{"compound": "ThCr2Si2-type BaPd2As2", "method": "PBEsol", "DOS within ~0.2 eV of E_F [states/eV per atom]": 0.438}
{"compound": "Hf2TiCN2", "space_group": "I4/mmm, no. 139", "system": "(001) slab, 6.9 Å film", "method": "PBE", "DOS within ~0.2 eV of E_F [states/eV per atom]": 0.313}
{"compound": "B2 ruthenium aluminide", "space_group": "Pm-3m, no. 221", "system": "(110) slab, 8.4 Å film", "method": "PBEsol", "DOS within ~0.2 eV of E_F [states/eV per atom]": 0.866}
{"compound": "TiSi2-type titanium digermanide", "system": "(100) slab, 8.7 Å film", "method": "PBEsol", "DOS within ~0.2 eV of E_F [states/eV per atom]": 0.647}
{"compound": "CuBi2", "space_group": "I4/mcm, no. 140", "system": "(101) slab, 4.4 Å film", "method": "PBEsol", "remark": "doubtful", "DOS within ~0.2 eV of E_F [states/eV per atom]": 0.287}
{"compound": "NbMoSe4", "space_group": "Pmma, no. 51", "system": "sheet, 4 layers", "method": "PBE+rVV10L", "remark": "doubtful: the cell may not be fully relaxed", "DOS within ~0.2 eV of E_F [states/eV per atom]": 0.621}
{"compound": "FeCoB2", "space_group": "Amm2", "system": "(010) surface, 8.6 Å film", "method": "r2SCAN+rVV10", "DOS within ~0.2 eV of E_F [states/eV per atom]": 0.604, "near-E_F spin polarization [%]": -35.66, "largest on-site spin moment [μB]": 2.573}
{"compound": "CuSnO2", "space_group": "P4mm, no. 99", "system": "sheet, 1 layer", "method": "PBEsol", "remark": "doubtful", "DOS within ~0.2 eV of E_F [states/eV per atom]": 0.290}
{"compound": "Mn3Ir", "space_group": "P63/mmc, no. 194", "system": "(0001) slab, 8.1 Å film", "method": "PBE", "remark": "doubtful", "DOS within ~0.2 eV of E_F [states/eV per atom]": 1.252}
{"compound": "L10 CoPt", "space_group": "P4/mmm", "method": "PBE", "DOS within ~0.2 eV of E_F [states/eV per atom]": 1.081, "Fermi velocity averaged over the Fermi surface [10⁵ m/s]": 3.919, "near-E_F spin polarization [%]": -62.46, "largest on-site spin moment [μB]": 1.826, "measured": "ordered moment = 1.7 μB (for Co, on a powder)"}
{"compound": "auricupride (AuCu3)", "system": "(111) slab, 10.7 Å film", "method": "r²SCAN", "DOS within ~0.2 eV of E_F [states/eV per atom]": 0.350}
{"compound": "ordered Hf0.25Ti0.75", "space_group": "Imm2, no. 44", "system": "(100) slab, 9.0 Å film", "method": "r²SCAN", "DOS within ~0.2 eV of E_F [states/eV per atom]": 0.811}
{"compound": "ZrGa3", "space_group": "I4/mmm, no. 139", "method": "PBE", "DOS within ~0.2 eV of E_F [states/eV per atom]": 0.287, "Fermi velocity averaged over the Fermi surface [10⁵ m/s]": 7.220}
{"compound": "SrAgNiAs2", "space_group": "I-4m2, no. 119", "system": "(100) slab, 8.5 Å film", "method": "PBE", "DOS within ~0.2 eV of E_F [states/eV per atom]": 0.510}
{"compound": "RuCuAl2", "space_group": "Cmme, no. 67", "system": "(110) slab, 6.5 Å film", "method": "PBE", "DOS within ~0.2 eV of E_F [states/eV per atom]": 0.518}
{"compound": "tetragonal rutile vanadium dioxide", "system": "(001) slab, 5.6 Å film", "method": "r²SCAN", "DOS within ~0.2 eV of E_F [states/eV per atom]": 0.384, "near-E_F spin polarization [%]": 100, "largest on-site spin moment [μB]": 1.142}
{"compound": "manganese(II) selenide", "system": "(001) film, about 8 Å thick, with Zn for the outermost Mn", "method": "PW91", "DOS within ~0.2 eV of E_F [states/eV per atom]": 0.370, "near-E_F spin polarization [%]": 35.84, "largest on-site spin moment [μB]": 4.008}
{"compound": "MoReS4", "space_group": "Pm, no. 6", "system": "sheet, 1 layer", "method": "rev-vdW-DF2", "DOS within ~0.2 eV of E_F [states/eV per atom]": 0.519}
{"compound": "CsCl-type LiAg", "method": "r2SCAN+D3(BJ)", "DOS within ~0.2 eV of E_F [states/eV per atom]": 0.278, "Fermi velocity averaged over the Fermi surface [10⁵ m/s]": 10.76}
{"compound": "AuCu3Sn4", "space_group": "C2/m, no. 12", "system": "(010) slab, 4.2 Å film", "method": "RPBE", "remark": "doubtful", "DOS within ~0.2 eV of E_F [states/eV per atom]": 0.361}
{"compound": "tetratantalum hafnium pentacarbide", "space_group": "C2/m, no. 12", "system": "(100) slab, 18.2 Å film", "method": "AM05", "DOS within ~0.2 eV of E_F [states/eV per atom]": 0.325}
{"compound": "HfTaS2Se2", "space_group": "Pm, no. 6", "method": "PBE+D3(BJ)", "DOS within ~0.2 eV of E_F [states/eV per atom]": 0.344}
{"compound": "PtAu", "system": "(110) film, about 12 Å thick ({100} on the underlying cubic axes), with Pd for the outermost Au", "method": "PW91", "remark": "doubtful", "DOS within ~0.2 eV of E_F [states/eV per atom]": 1.250}
{"compound": "CrAu4", "space_group": "I4/m, no. 87", "system": "(110) slab, 9.2 Å film", "method": "PW91", "DOS within ~0.2 eV of E_F [states/eV per atom]": 0.498, "near-E_F spin polarization [%]": 39.11, "largest on-site spin moment [μB]": 3.639}